DD-r2SCANH with spin-orbit coupling run on ordered Hf0.75Ti0.25O2 [I-42m] finished: calculated band gap = 5.76 eV
r2SCAN+rVV10 run on Rb2Mg2Cr3O12 [P213] finished: formation energy = -2.29 eV per atom
r2SCAN meta-GGA run on B20 RhGe [P213] finished: density = 9.87 g/cm³, energy above competing phases = 66 meV/atom, cohesive energy = 5.15 eV/atom, states at Fermi level = 0.15 per eV per atom [measured: RhGe (Pnma): density = 9.7 g/cm³ (experimental, not X-ray)]
AMSET in r2SCAN run on K3Cu3P2 [R-3m], temperature: 300, carriers: electrons, doping: 19 finished: Seebeck coefficient with 10¹⁹ electrons per cm³ at 300 K by AMSET = -317 μV/K
r2SCAN meta-GGA run on Cs2IrReO8 [I-42m] finished: formation energy = -1.46 eV per atom
r2SCAN, from the Fermi surface run on W2CrB4 [Immm] finished: mean plasma frequency = 3.54 eV
r2SCAN+rVV10 run on AcP [Fm-3m] finished: net magnetic moment = 0.00 μB per atom
r2SCAN meta-GGA run on Lu2NBr2 [R-3m] finished: root-mean-square Fermi velocity = 5.90 10⁵ m/s, mean plasma frequency within the layers in r2SCAN = 4.09 eV
r2SCAN+rVV10 run on BaTlBi [P3m1] finished: volume = 37.4 Å³ per atom
anisotropic Eliashberg theory in PBEsol run on Sr4SnSi3 [Pmm2] finished: superconducting temperature by anisotropic Eliashberg theory = 0.0 K
r2SCAN meta-GGA run on Na2Ca6N3 [R-3m] finished: volume = 26.1 Å³ per atom
HSE06 hybrid DFT run on RbBiOSe [P4/nmm] finished: calculated least direct gap = 1.38 eV, density = 5.38 g/cm³, energy above competing phases = 82 meV/atom
r2SCAN with spin-orbit coupling run on YPt3H [Pm-3m] finished: band gap by r2SCAN with spin-orbit coupling = 0.00 eV
r2SCAN+D4 run on Cd6Se5Br2 [I-4m2] finished: formation energy = -0.80 eV per atom
r2SCAN+rVV10 run on Ag2BeCl6 [C222] finished: volume = 22.2 Å³ per atom
rev-vdW-DF2 run on LiZnN [P4/nmm] finished: volume = 10.3 Å³ per atom [measured: LiZnN (F-43m): volume = 9.67 Å³/atom (diffraction)]
DFT-LDA run on Ba2BeCl6 [Fm-3m] finished: depth of absorption at 30.4 nm by TDDFT = 85.5 nm, depth of absorption at 58.4 nm by TDDFT = 6.1 nm, reflectance at 30.4 nm by TDDFT = 0.66 %, reflectance at 58.4 nm by TDDFT = 23.8 %, depth of absorption at 30.4 nm over that at 58.4 nm = 14.0
r2SCAN+rVV10 run on LaThSb2 [R-3m] finished: formation energy = -1.33 eV per atom
r2SCAN meta-GGA run on Ga3PTe3 [C2221] finished: density = 5.30 g/cm³, energy above competing phases = 27 meV/atom, cohesive energy = 3.08 eV/atom
GGA-PBEsol run on Ti2O3S [C2] finished: net magnetic moment = 0.00 μB per atom
r2SCAN, from the optical spectrum run on Ba5Nb8O18 [P4/mmm] finished: plasma energy of the free electrons = 3.39 eV
r2SCAN meta-GGA run on BaAl2S4 [Fddd] finished: volume = 25.5 Å³ per atom
r2SCAN meta-GGA run on CaTaO2N [Cc] finished: calculated band gap = 2.56 eV [measured: CaTaO2N (perovskite, Pnma): band gap = 2.4 eV]
r2SCAN+rVV10 run on ordered Na0.5Li0.5Cl [P4/mmm] finished: net magnetic moment = 0.00 μB per atom